Simulation summary

PBE run on trigonal Y2GaBN4 in P3m1 finished: conduction-band effective mass = 0.16 m0
HSE06@PBE run on tetragonal PbCdCs2Br6 in P4/mmm, +3% biaxial strain parallel to (100) finished: theoretical bandgap = 1.5 eV
PBE run on trigonal PbSiP2 in P3m1 finished: theoretical direct gap Eg,dir = 0.984 eV
PBEsol run on NaCl-type BiSc, -0.5% uniaxial deformation along [111] finished: lattice parameter along the a axis = 5.938 Å, D_calc = 8.058 g cm⁻³, average nearest-neighbor distance = 2.969 Å, minimum first-shell coordination distance d_min of Bi = 2.969 Å, largest Bi–ligand distance in the first coordination shell = 2.969 Å, ⟨ε⊥⟩ = 0.172 % [expt.: unstrained BiSc (NaCl type, Fm-3m): a = 5.954 Å (X-ray diffraction)]
PBEsol run on tetragonal Ti2EuBaO6 in P4/mmm (remark: doubtful) finished: average DOS within approximately ±0.2 eV of the Fermi level = 0.639 states/eV per atom, spin polarization near the Fermi level = 72.27 %
PBEsol run on rhombohedral Hf2InLiO6 in R3 finished: mean atomic volume = 12 A^3/atom
HSEsol run on monoclinic TiZr2Pb3O9 in Pm finished: theoretical direct gap Eg,dir = 4.110 eV
PET-OMat-S (machine-learned potential) run on orthorhombic Co4NbTi in Pmma finished: mean atomic volume = 12 A^3/atom
PBE run on tetragonal VGdO4 in I41/amd, +2% equibiaxial strain in (001), other strain components zero finished: average nearest-neighbor distance = 1.848 Å, minimum first-shell coordination distance d_min of O = 1.732 Å, largest O–ligand distance in the first coordination shell = 1.732 Å
PBEsol run on hexagonal SnW3Se6Te2 in P-6m2 finished: theoretical bandgap = 0.0 eV
PBEsol run on cubic HgAg2Ge in F-43m, with the lattice vectors of Ag2HgSn finished: average DOS within approximately ±0.2 eV of the Fermi level = 0.432 states/eV per atom, average band velocity magnitude at EF = 8.744 10⁵ m/s
r2SCAN run on cubic AlFe in Pm-3m, under 7.5 GPa finished: net magnetic moment μ = 0.4 μ_B/atom
PET-OMat-S (machine-learned potential) run on tetragonal ordered Cu3CrO4Br0.5Cl0.5 in P4mm finished: elastic tensor component C44 = 17.23 GPa, VRH Poisson's ratio = 0.413, longitudinal acoustic velocity (polycrystalline average) = 5.344 km s⁻¹, polycrystalline shear wave velocity = 2.055 km s⁻¹, elastic-constant Debye temperature TD = 298.3 K
PBE+U run on monoclinic Cr2K2Rb2O5 in P21/c finished: highest spin magnetic moment among all atomic sites = 2.950 Bohr magnetons
HSE06+D4 run on rhombohedral InS in R3m finished: theoretical bandgap = 1.6 eV [expt.: InS (orthorhombic, Pnnm): band gap 2.07 eV (4.2 K)]
CHGNet 0.3.0 (machine-learned potential) run on hexagonal SiO2 in P6222, under 4 GPa finished: mean atomic volume = 14 A^3/atom [expt.: SiO2 (P6222) at ambient pressure: volume 13.23 Å³/atom (diffraction)]
BLYP run on Ag3BSe3 in R-3c (remark: doubtful: it includes the strain energy of another functional's geometry) finished: formation energy from the elements = -0.1 eV per atom
PBE run on grattarolaite (Fe3PO7), +2.4% biaxial strain parallel to (0001) (remark: not the ground state) finished: lattice parameter along the a axis = 8.382 Å, lattice parameter c = 6.844 Å, D_calc = 3.714 g cm⁻³, average nearest-neighbor distance = 1.773 Å, minimum first-shell coordination distance d_min of P = 1.552 Å, largest P–ligand distance in the first coordination shell = 1.592 Å [expt.: unstrained Fe3PO7 (R3m): density 4.06 g/cm³ (single crystal, 298 K, X-ray diffraction); unstrained Fe3PO7 (R3m): a = 8.006, c = 6.863 Å (diffraction)]
PBE run on rhombohedral ordered In0.4Al0.6P0.4As0.6 in R3m finished: theoretical bandgap = 0.7 eV
PET-OMAD-S (machine-learned potential) run on CuPt-ordered In0.5Ga0.5Sb (remark: without LO-TO splitting) finished: ω_max(Γ) = 201 1/cm
SevenNet-0 (machine-learned potential) run on rutile GeO2 in P42/mnm finished: bulk modulus B = 196 GPa [expt.: bulk modulus 257.6 GPa (rutile structure, 298 K, adiabatic)]
r2SCAN run on rhombohedral SnHg4Se4Te in R3m finished: theoretical bandgap = 0.0 eV
PBEsol+D3(BJ) run on tetragonal SbGa2AlP4 in P-4m2 finished: mean atomic volume = 22 A^3/atom
PET-OMat-S (machine-learned potential) run on BiSbBr6, sheet finished: formation energy from the elements = -0.9 eV per atom